formula, symmetry, system, method, result, experiment
orthorhombic LaSrO2Br, "Cmcm, No. 63", -, r2SCAN+D3, calculated lowest direct bandgap 3.76 eV, -
Tl3TaO4, P63, -, HSE06, enthalpy of formation -1.64 eV atom⁻¹, -
orthorhombic U2LuO6, "Immm, No. 71", -, r²SCAN, density ρ 10.83 g/cm^3; cohesive energy 7.31 eV atom⁻¹; density of states at the Fermi energy 0.31 per eV per atom, -
rhombohedral AuBa2As, "R-3m, No. 166", no spin, r2SCAN+rVV10, cell volume per atom 36.9 A^3/atom, -
tetragonal Nb5O11, "P-4m2, No. 115", -, r²SCAN, cell volume per atom 13.6 A^3/atom, -
Rb2ThI4Cl2, I4/mmm, -, r2SCAN+rVV10, net magnetic moment μ 0.00 Bohr magnetons per atom, -
BaPd2P2, P4/mmm, -, r²SCAN, density ρ 6.53 g/cm^3; energy relative to competing phases -10 meV per atom; cohesive energy 4.31 eV atom⁻¹; density of states at the Fermi energy 0.20 per eV per atom, -
Yb2AsS, R-3m, -, r²SCAN, maximum local moment m_max 0.45 μ_B; saturation magnetic polarisation J_s 0.12 T; abs(P(E_F)) 97 %; ferromagnetic stabilization energy relative to the lowest competing magnetic order 0.0 meV per magnetic atom, -
ThNF, R-3m, -, HSE06, calculated lowest direct bandgap 3.29 eV, band gap = 3.0 eV (approximate experimental value)
Co2NiGe, Cmcm, -, r²SCAN, enthalpy of formation -0.05 eV atom⁻¹, -
hexagonal rubidium fluoride, "P63/mmc, No. 194", -, PBE, calculated lowest direct bandgap 4.85 eV, RbF (Fm-3m): band gap = 10.4 eV
Cs3CoFeO5, Cmc21, -, r2SCAN+U, net magnetic moment μ 0.00 Bohr magnetons per atom, -
Cu3PdO4, C2/c, -, r²SCAN, density ρ 6.69 g/cm^3; cohesive energy 4.12 eV atom⁻¹, -
trigonal lithium hexafluorohafnate, "P-31m, No. 162", -, r²SCAN, enthalpy of formation -3.71 eV atom⁻¹, -
tetragonal tripotassium hexafluoroaluminate, "I4/m, No. 87", -, r2SCAN0, calculated lowest direct bandgap 10.28 eV; density ρ 2.83 g/cm^3; energy relative to competing phases 5 meV per atom, -
tetragonal Mo2NiO6, "P42/mnm, No. 136", -, r2SCAN+U, cell volume per atom 10.7 A^3/atom, -